Calculated properties

Calculations on Fe3Ru3La2Si4 [P2/m] with MACE-MPA-0 (machine-learned potential) yield a B_0 of 131 GPa.

With GGA-PBEsol, we obtain for Al2RuBiSe6 [R3] (at 5 GPa) a unit cell dimension a of 6.481 Å, a cell parameter along the c axis of 17.12 Å, a mass density of 6.703 g cm⁻³, a mean NN distance of 2.488 Å and an average Se-site bond length (3 nearest neighbors) of 2.502 Å.

Calculations on MgSiO3 [R3c] with GGA-PBE yield a B_0 of 214 GPa. Experiment gives MgSiO3 (perovskite, Pnma) a bulk modulus of 247 GPa (single crystal, K' assumed 4, DAC single-crystal XRD).

Calculations on ordered Cd0.5Zn0.5Se [P-4m2] (+1% biaxial strain in the (001) plane) with GGA-PBEsol yield a calculated bandgap of 0.74 eV. Experimentally, unstrained Cd0.5Zn0.5Se (alloy, F-43m) has a band gap of 2.1 eV (experimental value quoted from Adachi's 2009 compilation).

Calculations on WAs2 [I4/mmm] with LDA+SOC yield a density of states within about 0.2 eV of the Fermi energy of 0.589 states/eV per atom and an average band velocity magnitude at E_F of 5.208 10⁵ m/s.

With revPBE, we obtain for NbGaO4 [P-4m2] a calculated bandgap of 2.39 eV.

With GGA-PBEsol, we obtain for NbMoAs2 [P-6m2] (+3.6% shear strain between [1-100] and [11-20]) a mean NN distance of 2.580 Å, a min. As–1NN distance of 2.552 Å and a longest As bond length in the first coordination shell of 2.702 Å.

With GGA-PBE, we obtain for Co4WTi [F-43m] (+0.75% biaxial strain in the (111) plane) a density of states within about 0.2 eV of the Fermi energy of 1.607 states/eV per atom, a spin polarization P close to the Fermi level of -17.13 %, a largest local magnetic moment (spin contribution) of 0.496 μ_B, a total energy per atom referenced to zero strain of 1.739 meV per atom and a mean in-plane stress σ_∥ (positive = tensile) of 3.311 GPa.

With GGA-PBE, we obtain for ScMn6Ge6 [P6/mmm] (+3% uniaxial strain along [1-100], other dimensions held) a mean NN distance of 2.549 Å, a min. Ge–1NN distance of 2.512 Å and a longest Ge bond length in the first coordination shell of 2.743 Å.

Calculations on CuSr2SbO6 [Fm-3m] with GGA-PBEsol yield a mean atomic volume of 12.2 A^3/atom.

With GGA-PBE, we obtain for Al2InBN4 [Pm] a directionally averaged hole effective mass (harmonic mean) of 0.721 m0.

With PET-MAD-S 1.6 (machine-learned potential), we obtain for PbCd [P-6m2] a frequency of the lowest Γ-point optical mode (negative values denote imaginary frequencies) of 29.74 cm^-1.

Calculations on ordered Sc0.4In0.4Al0.2N [R3m] (-1.2% biaxial strain in the (0001) plane) with GGA-PBEsol yield a mean atomic volume of 10.9 A^3/atom.

Calculations on Si3C2Ge [Cmc21] with PW91 (remark: doubtful) yield a density of states within about 0.4 eV of the Fermi energy of 0.204 states/eV per atom.

With rev-vdW-DF2, we obtain for BeAg2SiC2 [P-6m2] a density of states within about 0.2 eV of the Fermi energy of 0.266 states/eV per atom.

With PBE+D3(BJ), we obtain for ordered Hf0.5Zr0.5SSe [P-3m1] a frequency of the lowest Γ-point optical mode (negative values denote imaginary frequencies) of 28.74 cm^-1.

With PET-OMAD-S (machine-learned potential), we obtain for NbLiO3 [P4/mbm] a Debye temperature from elastic constants of 683.4 K. Experimentally, NbLiO3 (R3c) has a Debye temperature of 569.2 K (293 K, from elastic constants, Hill average from single-crystal elastic constants, resonance).

With GGA-PBEsol, we obtain for diaboleite (H4Pb2CuO4Cl2) (+2% biaxial strain in the (001) plane) an out-of-plane strain normal to (001) of -1.456 %.

Calculations on Zr2BiKO6 [C2/m] (-0.75% biaxial strain in the (010) plane) with MACE-MPA-0 (machine-learned potential) yield a total energy per atom referenced to zero strain of 1.045 meV per atom and a mean in-plane stress σ_∥ (positive = tensile) of -1.173 GPa.

With GGA-PBEsol, we obtain for NiMoTi2 [Fm-3m] a mean atomic volume of 14.0 A^3/atom.

Calculations on Cu4Nb2TiTa [P4mm] (at 16 GPa) with r2SCAN meta-GGA yield a mass density of 10.22 g cm⁻³, a mean NN distance of 2.539 Å, a min. Cu–1NN distance of 2.404 Å, a longest Cu bond length in the first coordination shell of 2.716 Å and a relative change in volume ΔV/V_0 of -8.527 %.

Calculations on hcp Mg with RPBE yield a density of states within about 0.2 eV of the Fermi energy of 0.438 states/eV per atom and an average band velocity magnitude at E_F of 9.322 10⁵ m/s.

With optB88-vdW, we obtain for Al2NiTa [I4/mmm] (at 6 GPa) a mean atomic volume of 14.4 A^3/atom.

With PET-MAD-S 1.6 (machine-learned potential), we obtain for BAl3N4 [P-43m] (at 4 GPa) a mean atomic volume of 9.0 A^3/atom.